Calculated properties

Crystal & Symmetry & Case & Method & Remark & Result & lab value \\
\hline
Al₃AsN₂ & P6₃mc & substitutional magnesium impurity at the aluminum site (next to 4 N), on 1 of 24 sublattice sites & r2SCAN+SOC & - & density of electronic states g(E) within roughly 0.4 eV on either side of the Fermi level 0.069 states/eV per atom & - \\
NbPd7 & I4/mmm & (100) surface, 3.9 Å film & r2SCAN+SOC & - & density of electronic states g(E) within roughly 0.2 eV on either side of the Fermi level 0.595 states/eV per atom & - \\
α-OPb & P4/nmm & substitutional silver impurity at the lead site, with 25% silver & vdW-DF3-opt2 & - & calculated largest E_g near the Fermi energy 0.580 eV; calculated E_LUMO − E_HOMO 0.000 eV & undoped OPb (tetragonal, P4/nmm): band gap = 1.9 eV (indirect) \\
Bi₂Ge₂Te₅ & R3m & substitutional antimony impurity at the bismuth site (site 2 of 2), on 1 of 8 sublattice sites & hybrid DFT (HSE06) & - & calculated largest E_g near the Fermi energy 0.429 eV; calculated E_LUMO − E_HOMO 0.429 eV & - \\
MgCu2O3 & Pmmn & Na substituting for Cu, 25% Na & hybrid DFT (HSE06) & - & density of electronic states g(E) within roughly 0.4 eV on either side of the Fermi level 0.163 states/eV per atom & - \\
strontium bismuth bromide (Sr₄BiBr₅) & C2/m & (100) surface, t_film = 9.2 Å & HISS+SOC & - & calculated electronic band gap 2.00 eV & - \\
CO₃Sr & Ama2 & (110) surface, t_film = 10.7 Å & DFT (PBEsol) & - & specific surface energy 0.30 J m-2 & - \\
Cs2Rb2RhO4 & Cm & - & DFT (PBEsol) & - & magnetization M 0.33 Bohr magnetons per atom & - \\
GeSi₅ & Pmn2₁ & substitutional nitrogen impurity at the germanium site, on 1 of 4 sublattice sites & SCAN+rVV10 & doubtful: it includes the strain energy of another functional's geometry & substitutional energy 1.12 eV & - \\
Sc5Ru4In & P4/mmm & (101) surface, 12.6 Å film & HISS & - & calculated electronic band gap 0.00 eV & - \\
KCl3 & P-1 & (001) surface, 22.8 Å film & HSEsol & - & calculated minimum direct band gap 3.675 eV & - \\
gallium tantalum oxide (GaTaO₄) & C2/m & - & DFT (r2SCAN) & - & calculated electronic band gap 4.22 eV & GaTaO4 (P2/c): band gap = 4.61 eV (powder, diffuse reflectance) \\
Sr₆PtBi₂ intermetallic & P6̄2m & (101̄0) surface, t_film = 7.6 Å & r2SCAN+SOC & - & E_vac − E_F 2.56 eV & - \\
Li4BaBi2 & R-3m & (10-10) surface, 7.0 Å film & DFT (LDA) & doubtful: it includes the strain energy of another functional's geometry & specific surface energy 0.76 J m-2 & - \\
calcium rhodium fluoride (CaRhF₆) & R3̄ & substitutional lanthanum impurity at the calcium site, on 1 of 4 sublattice sites & DFT (PBEsol) & - & density of electronic states g(E) within roughly 0.4 eV on either side of the Fermi level 0.647 states/eV per atom; spin polarization P close to the Fermi level -47.00 %; total spin moment m_s of the cell 3 μB; largest local spin magnetic moment μ_spin 0.540 μB & - \\
Ca₂AgAl₇ intermetallic & P4mm & neutral silver-site vacancy, 40-atom simulation cell, with respect to the elemental phases & DFT (PBEsol) & - & E_form 1.38 eV & - \\
GeMg₂O₄ & Pbam & (010) surface, t_film = 18.0 Å & DFT (LDA) & - & electron affinity 3.39 eV & - \\
MnCo₅Ga₄ intermetallic & P4/mmm & - & DFT (PBEsol) & - & volume 11.4 Å³ per atom & - \\
BiBrMnS₂ & C2/m & (100) surface, t_film = 12.5 Å & r2SCAN+rVV10 & not the ground state & largest local spin magnetic moment μ_spin 4.514 μB & - \\
ScAuGa intermetallic & P31m & substitutional nickel impurity at the gold site (next to 6 Ga and 3 Sc), on 1 of 9 sublattice sites & DFT (LDA) & doubtful: it includes the strain energy of another functional's geometry & substitutional energy -0.05 eV & - \\
zirconium platinum nickel germanide (Zr₃Pt₂NiGe₃) & Imm2 & - & DFT (PBEsol) & - & volume 18.3 Å³ per atom & - \\
zinc molybdenum oxide (ZnMoO₄) & C2/m & neutral molybdenum-site vacancy (site 2 of 2), 24-atom simulation cell, with respect to the elemental phases & hybrid DFT (HSE06) & - & E_form 10.70 eV & - \\
Pd₄Ag intermetallic & R3̄m & (101̄1) surface, t_film = 7.1 Å & BEEF-vdW & doubtful: it includes the strain energy of another functional's geometry & specific surface energy 1.39 J m-2 & - \\
S₃Sc₅SeSi & Cm & - & AM05 & doubtful: it includes the strain energy of another functional's geometry & ΔE_mix vs. I4/m Sc₅SiSe₄ and I4/m Sc₅SiS₄ 7.290 meV/atom & - \\
VNi3Se4 & P-43m & neutral Ni-on-V antisite, 32-atom cell & r2SCAN+rVV10 & - & density of electronic states g(E) within roughly 0.4 eV on either side of the Fermi level 0.828 states/eV per atom & - \\
zinc tantalum nitride (Zn₂TaN₃) & Cmc2₁ & (100) surface, t_film = 9.7 Å & hybrid DFT (HSE06) & - & calculated minimum direct band gap 3.759 eV & - \\
La₂Pt₃NiIn₂ intermetallic & P3m1 & - & PET-OMat-S (machine-learned potential) & - & G_Hill 28.53 GPa; E_Hill 77.12 GPa; elastic tensor component C11 143.1 GPa; elastic tensor component C12 90.24 GPa; elastic tensor component C13 60.97 GPa; elastic tensor component C33 97.70 GPa & - \\
4H-SZn & - & substitutional zirconium impurity at the zinc site (site 2 of 2), on 1 of 16 sublattice sites & TM & doubtful: it includes the strain energy of another functional's geometry & substitutional energy 1.19 eV & - \\
beryllium zinc selenide (BeZnSe₂) & Pmn2₁ & (100) surface, t_film = 9.5 Å & hybrid DFT (HSE06) & - & ionization potential (IP) 6.43 eV & - \\
Zr₂PdAl intermetallic & P4/mmm & (110) surface, t_film = 4.2 Å & r2SCAN+D3(BJ) & - & calculated electronic band gap 0.00 eV & - \\
Ta₅RhPt₄ intermetallic & P4/mmm & - & MACE-MPA-0 (machine-learned potential) & - & ΔH_f -0.62 eV atom⁻¹ & - \\
S₆Ta₃Te₂W & P1 & neutral sulfur-site vacancy (site 4 of 6), supercell of 24 atoms & HSE06+D3(BJ) & - & density of electronic states g(E) within roughly 0.4 eV on either side of the Fermi level 0.371 states/eV per atom & - \\